Computed values

- RhGe2 (Cmcm): r2SCAN volume 16.4 Å³/atom
- Fe6RuRh (Pmma, No. 51): r2SCAN volume 12.3 Å³/atom
- Er2RhSi3 (11-22) surface (P6_3/mmc, No. 194): r2SCAN work function 3.77 eV
- LiGeTa2O6 (R3m): r2SCAN volume 12.8 Å³/atom
- Zr2SiN4 (Fd-3m, No. 227): a learned potential, on a structure that the potential relaxed and DFT didn't volume by a learned potential, on a structure that it relaxed and DFT didn't 11.70 Å³ per atom, formation energy by a learned potential, on a structure that it relaxed and DFT didn't -1.229 eV per atom, energy above rivals by a learned potential, on a structure that it relaxed and DFT didn't 318 meV per atom
- Sm3AlO6 (P2_1/c, No. 14): r²SCAN+rVV10 density 7.46 g/cm³, energy above competing phases 128 meV/atom
- Hf26Nb2Mo4C19N13 (P4/mmm): r2SCAN density 12.30 g/cm³, energy above competing phases 27 meV/atom, cohesive energy 7.68 eV/atom, states at Fermi level 0.23 per eV per atom
- Ta3CoGe2C (Fd-3m, No. 227): r2SCAN density 13.19 g/cm³, cohesive energy 6.71 eV/atom, states at Fermi level 0.458 per eV per atom
- Sc6GeS3 (P2_1/m, No. 11): r²SCAN+rVV10 bulk modulus 87 GPa
- Sc3ZrSi3Bi (Cmcm, No. 63): r²SCAN+rVV10 net moment 0.00 μB/atom
- AgAsSe (011) surface (Pnma, No. 62): r²SCAN+rVV10 surface energy 0.42 J/m2
- ordered ZnGa2Se2.5S1.5 (P2_1, No. 4): G0W0 with spin-orbit coupling calculated band gap 2.70 eV
- Pb3Bi24ThTe20Se5S3 (Cm), (001) surface: r2SCAN adsorption energy of whole H2O in r2SCAN -0.71 eV
- ThCo5 (P6/mmm, No. 191): r2SCAN root-mean-square Fermi velocity 2.70 10⁵ m/s, plasma frequency along a 3.02 eV, plasma frequency along b 3.02 eV, plasma frequency along c 3.81 eV
- SrPtAl4 (102) surface (Pmma, No. 51): r2SCAN surface energy 1.00 J/m2
- KMnO4 (Pnma, No. 62): r²SCAN+U volume 15.7 Å³/atom; vs experiment: volume = 16.20 Å³/atom (diffraction)
- SrLaAlTiO6 (F-43m), (110) surface: r2SCAN ionization energy 6.43 eV
- MgGaSbTe (R3m, No. 160): r²SCAN+rVV10 shear modulus 21 GPa, Young's modulus 55 GPa
- Ta7HgTeSe (P4/nmm, No. 129): r²SCAN+rVV10 net moment 0.00 μB/atom
- Ba4Rh6O19 (I23, No. 197): r2SCAN (remark: the magnetic order is undecided) largest atomic moment 0.81 μB, magnetisation 0.34 T, size of the spin polarisation at Fermi level 100 %, lead of parallel spins over the best other order -1 meV per magnetic atom
- Cs2LuYSi2S8 (C2, No. 5): r2SCAN shear modulus 9 GPa, Young's modulus 24 GPa
- Ca3CoO4 (I-43m): r2SCAN volume 12.6 Å³/atom
- Sr4Zn2Ge (Pnma, No. 62): r2SCAN energy of formation -0.37 eV/atom
- CoRh2 (Immm): r2SCAN volume 13.2 Å³/atom
- MgTa2O6 (Fddd): HSE06 energy of formation -2.99 eV/atom
- PbHfO3 (R3c), (11-20) surface: r2SCAN surface energy 1.28 J/m2
- α-CdP2: r²SCAN+rVV10 density 4.18 g/cm³, energy above competing phases -29 meV/atom, cohesive energy 2.98 eV/atom; vs experiment: density = 4.19 g/cm³ (α, single crystal, directly measured density)
- LiCuAl2S4 (I-4, No. 82): r2SCAN shear modulus 31 GPa, Young's modulus 81 GPa
- Pt2NiAl (P4/mmm, No. 123), neutral nickel vacancy defect, Ni-rich chemical potentials: r2SCAN defect formation energy 1.20 eV
- CaY4Mg3Al4Hf4O24 (I-4, No. 82): PBEsol ΔSCF, scaled to measurement estimated energy of Ce³⁺'s lowest 4f-5d absorption 3.19 eV
- K8Zn4Ge4O15 (P21): HSE06 calculated band gap 4.08 eV
- Zn3Ga4Al3Ge3N13 (P6_3, No. 173): r2SCAN energy of formation -0.70 eV/atom